According to PET-OMat-S (machine-learned potential), Fe2PtPd (Cmmm, orthorhombic) has a volume per atom of 13.3 A^3/atom.
According to r2SCAN, CdHg3ZnSe5 (Imm2, orthorhombic) has a lattice parameter a of 4.276 angstrom, a cell parameter along the b axis of 4.276 angstrom, a lattice parameter c of 30.55 angstrom, a crystal density of 6.984 g/cm^3, an average nearest-neighbour interatomic distance of 2.609 angstrom and a shortest Cd nearest-neighbour distance of 2.647 angstrom.
At the N12 level, Cd2Hg3STe4 (Cm, monoclinic) (-2.4% uniaxial strain along [010]) shows an E_strain of 2.693 meV per atom and a σ_uniaxial (tensile > 0) of -1.031 GPa.
At the PBEsol level, HfZrMn2Fe2P4 (C222) shows a longitudinal sound velocity vl (polycrystalline) of 6.838 km/s, a transverse sound velocity vt of the polycrystalline aggregate of 3.805 km/s and an elastic Debye temperature θD of 542.0 K.
At the r2SCAN level, omega-Zr (P6/mmm, hexagonal) shows a lowest zone-center optical phonon frequency (negative if imaginary) of 88.34 1/cm.
At the HSEsol level, Ba2Ag2SO3 (Fmmm) shows a DOS near EF (about ±0.4 eV) of 0.152 states/eV per atom and a maximum zone-centre phonon frequency ω_max of the modelled cell of 553.5 1/cm.
At the PBEsol on HSE06 bands with spin–orbit coupling level, chalcopyrite MgSiAs2 shows a directionally averaged electron mobility at 300 K of 487.8 cm² V⁻¹ s⁻¹, a 300 K electron mobility parallel to the basal plane of 528.3 cm² V⁻¹ s⁻¹, an electron mobility (∥ c, 300 K) of 406.7 cm² V⁻¹ s⁻¹, a direction-averaged hole drift mobility at 300 K of 422.3 cm² V⁻¹ s⁻¹, a 300 K ab-plane hole mobility μh of 324.7 cm² V⁻¹ s⁻¹ and a 300 K hole mobility along the crystallographic c axis of 617.5 cm² V⁻¹ s⁻¹.
At the PBEsol level, AuCu2Zn (I-4m2, tetragonal) shows a DOS near EF (about ±0.2 eV) of 0.295 states/eV per atom, an avg. Fermi velocity vF of 10.99 10⁵ m/s, an arithmetic mean of the Voigt and Reuss shear moduli of 39.40 GPa, a Young's modulus E in the Hill approximation of 109.0 GPa, an elastic stiffness constant C11 of 180.1 GPa and an elastic stiffness constant C12 of 144.9 GPa.
According to AM05, LiTiIrSn (F-43m, cubic) has a volume per atom of 15.2 A^3/atom.
In experiments on unstrained MgO (rocksalt, Fm-3m), the highest zone-centre phonon is 396 cm⁻¹ (single crystal, 300 K, infrared spectroscopic ellipsometry). According to r2SCAN, MgO (Fm-3m, cubic) (+1.6% uniaxial strain along [110]) (remark: without LO-TO splitting) has an ω_max(Γ) of 417 1/cm.
At the PBEsol level, Ni2CuAl3 (P2/m, monoclinic) shows a DOS near EF (about ±0.4 eV) of 0.305 states/eV per atom.
According to PET-OMat-S (machine-learned potential), ZrRuAl (P-62m) has a ΔEf of -0.62 eV atom⁻¹.